Simulation summary

trigonal Ti2S2SeTe in No. 156; rVV10; atomic volume: 22.2 Å3/atom
hexagonal NbRuGe (niobium ruthenium germanide) in No. 187; SCAN; atomic volume: 15.2 Å3/atom
BeZn3Te4 in I-42m; OFR2; atomic volume: 26.3 Å3/atom
trigonal In7Sn2 intermetallic in No. 162, (11-20)-plane biaxial strain: +1.6%; r2SCAN+SOC; atomic volume: 27.0 Å3/atom
trigonal Ga2AlBSb4 in No. 156; DFT-PBEsol; atomic volume: 25.9 Å3/atom
rhombohedral RbSbF6 (rubidium hexafluoroantimonate) in No. 148; SevenNet-l3i5 (machine-learned potential) (remark: doubtful: it relaxed to a cell whose proportions differ from the given one's by over 8%); atomic volume: 22.0 Å3/atom
hexagonal Pd2Si3 (palladium silicide) in No. 194; PET-OMat-S (machine-learned potential); atomic volume: 16.1 Å3/atom
rhombohedral KN3 (potassium azide) in No. 166; DFT-PBEsol; atomic volume: 20.0 Å3/atom; vs measured: KN3 (I4/mcm): volume 16.62 Å³/atom (diffraction)
trigonal MoSeTe in No. 164; rVV10; atomic volume: 23.8 Å3/atom
rhombohedral MgSnPAs in No. 160; DFT-PBEsol; atomic volume: 26.2 Å3/atom
tetragonal MgY3GaSi (magnesium yttrium gallium silicide) in No. 139; r2SCAN+D3(BJ)-ATM; atomic volume: 23.4 Å3/atom
tetragonal WRu5Si4 (tungsten ruthenium silicide) in No. 123; DFT-r2SCAN; atomic volume: 12.8 Å3/atom
GaAu2Cu9 in P-3m1; r2SCAN+SOC; atomic volume: 12.8 Å3/atom
In5Cl2Br3 in C2/m; BEEF-vdW; atomic volume: 38.0 Å3/atom
rhombohedral SrNiCl6 (strontium nickel chloride) in No. 166; DFT (LDA); atomic volume: 21.0 Å3/atom
ScCo in Pm-3m; DFT-r2SCAN; atomic volume: 15.5 Å3/atom; vs measured: volume 15.55 Å³/atom (diffraction)
tetragonal Y2AgCu intermetallic in No. 123; DFT (LDA); atomic volume: 20.9 Å3/atom
BaPb3O4 in I4mm, -0.75% uniaxial strain along [100]; DFT-r2SCAN; atomic volume: 21.4 Å3/atom
Cs2KRbAu4Se4 in Imm2, +1% uniaxial strain along [100]; DFT-PBEsol; atomic volume: 33.5 Å3/atom
hexagonal MgZnO2 (magnesium zinc oxide) in No. 187; DFT-r2SCAN; atomic volume: 11.2 Å3/atom
trigonal SiGe in No. 156, (0001)-plane biaxial strain: +3%; DFT-r2SCAN; atomic volume: 22.4 Å3/atom
Cs2Na2OIBr in I4mm; DFT-r2SCAN; atomic volume: 32.8 Å3/atom
rhombohedral Mg4Au2In intermetallic in No. 166; PET-MAD-S 1.6 (machine-learned potential); atomic volume: 20.2 Å3/atom
cubic Cr3Ge (chromium germanide) in No. 223; DFT-HSE06; atomic volume: 11.5 Å3/atom
orthorhombic Ba2CaS3 (barium calcium sulfide) in No. 71; SOGGA11; atomic volume: 30.2 Å3/atom
orthorhombic Sr2CuO3 (distrontium cuprate) in No. 71, (001)-plane biaxial strain: +2.4%; optB88-vdW; atomic volume: 15.3 Å3/atom; vs measured: unstrained Sr2CuO3 (Immm): volume 14.54 Å³/atom (diffraction)
monoclinic Al3GaS4Se2 in No. 8; vdW-DF3-opt1; atomic volume: 23.9 Å3/atom
rhombohedral Ga4AlP2As3 in No. 160; GFN1-xTB (tight binding); atomic volume: 23.0 Å3/atom
Hf3Si2 in P4/mbm, +1% biaxial strain in the (001) plane; MS-PBEl; atomic volume: 18.0 Å3/atom
tetragonal Tl2CdGeS4 in No. 121; DFT-PBEsol; atomic volume: 24.0 Å3/atom
orthorhombic InZn intermetallic in No. 59; DFT-r2SCAN (remark: doubtful: it relaxed to a cell whose proportions differ from the given one's by over 8%); atomic volume: 21.1 Å3/atom
monoclinic Na2TiO3 (sodium titanium oxide) in No. 15; DFT-PBEsol; atomic volume: 13.3 Å3/atom